## GeSiC3 (Cm), tin-on-carbon substitution (site 6 of 6), 1 of 18 replaced
SevenNet-l3i5 (machine-learned potential) results
remark: doubtful: it relaxed to a cell whose proportions differ from the given one's by over 8%
substitution energy: 0.35 eV

## IrGe4 (P3121), tin-on-germanium substitution (site 2 of 3), 1 of 24 replaced
r2SCAN+SOC results
remark: doubtful: it includes the strain energy of another functional's geometry
substitution energy: 0.15 eV

## Ir2TaTi (P4/mmm), neutral antisite iridium on the titanium sublattice, 32-atom simulation cell
PBEsol results
density of states within about 0.4 eV of the Fermi level: 0.574 states/eV per atom

## Co8Mo(001) surface (I4/mmm), 3.5 Å thick
PBEsol+SOC results
remark: doubtful
surface energy: 3.01 J/m2

## GaMn3Hf2 (R-3m)
HSE06 results
density of states within about 0.4 eV of the Fermi level: 0.575 states/eV per atom

## WTa2(001) surface (I4/mmm), 14.6 Å thick
WC results
calculated band gap: 0.00 eV

## CuPt2Y(100) surface (I4/mmm), 6.1 Å thick
HSE06 results
remark: doubtful: it includes the strain energy of another functional's geometry
surface energy: 1.54 J/m2

## BaTiBi3 (P63/mmc), Rb substituting for Ba, 1 in 6
r2SCAN+rVV10 results
density of states within about 0.4 eV of the Fermi level: 0.595 states/eV per atom

## In6PAs5 (Cm)
GFN1-xTB (tight binding) results
bulk modulus: 55 GPa

## Hg3Cd4SeTe6 (P1), arsenic-on-tellurium substitution (site 3 of 6), 1 of 12 replaced
HSE06 results
calculated widest gap near the Fermi level: 0.603 eV
calculated gap between filled and empty levels: 0.000 eV

## ZrNb2N3 (P-6m2), neutral Nb-on-Zr antisite, 48-atom cell
r²SCAN results
density of states within about 0.4 eV of the Fermi level: 0.294 states/eV per atom

## InRh2Ba(10-10) surface (R-3m), 8.0 Å thick
r2SCAN+SOC results
work function: 3.32 eV

## Sn6Rh4La(001) surface (I-42m), 4.8 Å thick
PBEsol results
density of states within about 0.2 eV of the Fermi level: 0.443 states/eV per atom

## Sn2CsBr5 (Fmmm), neutral native bromine interstitial, 32-atom simulation cell
r2SCAN-L results
calculated widest gap near the Fermi level: 2.279 eV
calculated gap between filled and empty levels: 0.000 eV
experiment: undoped Sn2CsBr5 (I4/mcm): band gap 3.3 eV (powder, diffuse reflectance)

## ZnZr4Sb(101) surface (P4/mcc), 4.3 Å thick
r²SCAN results
mean distance to the nearest neighbour: 2.822 Å
distance between the film's outermost nuclei: 3.363 Å
shortest distance between two atoms: 2.677 Å

## Al2GaScN4 (Pm)
RS-DDH results
calculated band gap: 4.72 eV